Calculated properties

In the lab, Ag2In2GeSe6 (Cc) shows a volume of 25.76 Å³/atom (diffraction).
Q: What does revTPSS give for monoclinic Ag2In2GeSe6 (space group Cc, No. 9)?
A: The atomic volume is 26 Å³ per atom.

As measured, LiBa4Ga5Se12 (P-421c) has a volume of 27.35 Å³/atom (93 K, diffraction).
Q: What does AM05 give for tetragonal LiBa4Ga5Se12 (space group P-42_1c, No. 114)?
A: The atomic volume is 28 Å³ per atom.

Measurements on Cs2NaBiCl6 (Fm-3m) find a volume of 31.87 Å³/atom (298 K, diffraction).
Q: What does vdW-DF-cx give for elpasolite Cs2NaBiCl6?
A: The atomic volume is 32 Å³ per atom.

Experimentally, Zr2Co (I4/mcm) has a volume of 18.62 Å³/atom (diffraction).
Q: What does HSE06+D3 give for tetragonal Zr2Co (space group I4/mcm, No. 140)?
A: The atomic volume is 18 Å³ per atom.